DFT results

Crystal & Symmetry & System & experimental value & Method & Remark & Result \\
\hline
SmMnGe & P4/nmm, #129 & - & - & HSE & - & density of states within about 0.2 eV of the Fermi level 0.522 states/eV per atom; spin polarisation near the Fermi level -13.98 %; largest spin moment on one atom 5.904 μB \\
PdN$_2$F$_{14}$ & I4/m, #87 & +1.5% biaxial strain in the (001) plane & - & rev-vdW-DF2 & - & energy relative to the unstrained cell 0.294 meV/atom; mean in-plane stress, positive in tension 0.290 GPa \\
AlAsSiS & P3m1 & +0.5% biaxial strain in the (0001) plane & - & LAK & - & hole mass (harmonic mean over directions) 0.563 m_e; median energy of the optical transitions 5.508 eV \\
TaRhCoCu & F$\bar{4}$3m, #216 & - & - & GGA-PBEsol & - & bulk modulus 246 GPa \\
Rb$_2$Ag$_2$ZrSe$_4$ & C222, #21 & at 4 GPa & - & DFT-LDA & - & hole mass (harmonic mean over directions) 0.800 m_e \\
HgInGa$_4$Se$_8$ & P$\bar{4}$2m, #111 & - & - & r²SCAN & - & volume 27 Å³ per atom \\
ScV$_2$B$_6$ & P6/mmm, #191 & - & - & HSE & - & formation energy -0.9 eV per atom \\
IrPb2 & Fm-3m & - & - & r²SCAN & - & density of states within about 0.2 eV of the Fermi level 0.385 states/eV per atom; mean Fermi velocity 7.920 10⁵ m/s \\
C$_2$H$_4$N$_2$S$_2$ & P2$_1$/c, #14 & at 4 GPa & - & DFT-LDA & doubtful & mean electron effective mass 1.95 electron masses \\
Pb3SnS4 & P-1 & C2/m order with 42% unlike pairs & - & HSE & - & calculated band gap 0.5 eV \\
CdCoSe$_2$ & P$\bar{4}$m2, #115 & - & - & HSE & not the ground state & net magnetic moment 0.8 μB per atom \\
Br & Immm & - & Br (Cmce): volume = 33.99 Å³/atom (250 K, diffraction) & r2SCAN+D3(BJ) & - & volume 30 Å³ per atom \\